First-principles data

Hg3Zn2S5 (R3m) (-1% biaxial strain in the (11-20) plane) was studied in HSE06 hybrid DFT, where its c equals 49.54 Å, its mass density equals 6.368 g/cm³, its mean distance to the closest neighbouring atom equals 2.434 Å, its shortest bond length from S to its first coordination sphere equals 2.325 Å, its longest S–X distance (X = first-shell neighbor) equals 2.536 Å and its out-of-plane strain normal to (11-20) equals 0.987 %. AgNiO2 (C2/c) was studied in r2SCAN meta-GGA, where its net spin moment equals 0.25 μB/atom. Ag2InSn (P21/m) was studied in DFT (PBEsol), where its a equals 5.692 Å, its b-axis lattice constant equals 4.846 Å, its c equals 6.079 Å, its mass density equals 8.918 g/cm³, its mean distance to the closest neighbouring atom equals 2.860 Å and its cell angle beta (conventional cell) equals 93.96 degrees. AsTlF6 (R-3) was studied in r2SCAN meta-GGA, where its CBM effective mass equals 0.71 m_e. In experiments on unstrained PbO2 (Pbcn), the volume is 13.49 Å³/atom (diffraction). Within MACE-MPA-0 (machine-learned potential), α-lead dioxide (Pbcn) (uniaxially strained by -1.6% along [100]) is found to have a V/N of 14.4 Å^3/atom. Within HSE06 hybrid DFT, Sc2SbSe (R-3m) (biaxially strained by -1.2% in the (11-20) plane) is found to have a density of states N(E) averaged over approximately E_F ± 0.2 eV of 0.380 states/eV per atom, an avg. Fermi velocity v_F of 6.125 10⁵ m/s, a ΔE vs. the undeformed cell of 3.158 meV per atom and a mean in-plane stress σ_∥ (positive = tensile) of -1.923 GPa. Within DFT-LDA, Al4N2AsSb (P3m1) is found to have a V/N of 15.7 Å^3/atom. Hf2CoAl4 (Cm) was studied in PET-OMat-S (machine-learned potential), where its V/N equals 16.7 Å^3/atom. Within r2SCAN meta-GGA, Ba2UMnS6 (Fm-3m) (+1.5% uniaxial strain along [110], other dimensions held) is found to have a net spin moment of 0.50 μB/atom. Within PBEsol+DMFT, C11b Cr2Al (I4/mmm) is found to have a largest screened d-shell local moment in the paramagnetic phase of 0.261 μ_B, a largest instantaneous d-shell moment m_inst of 1.951 μ_B and a m*/m_band of 1.334. Within rVV10, C4H5N3O2 (P1) (uniaxially strained by -2% along [010]) is found to have a directional harmonic mean hole mass ⟨1/m_h*⟩⁻¹ of 1.562 m_e, a ΔE vs. the undeformed cell of 0.536 meV per atom and a uniaxial stress (tension positive) of -0.940 GPa. Sc4Sb3Se (Cmmm) (biaxially strained by +1% in the (001) plane) was studied in vdW-DF3-opt2, where its V/N equals 24.0 Å^3/atom.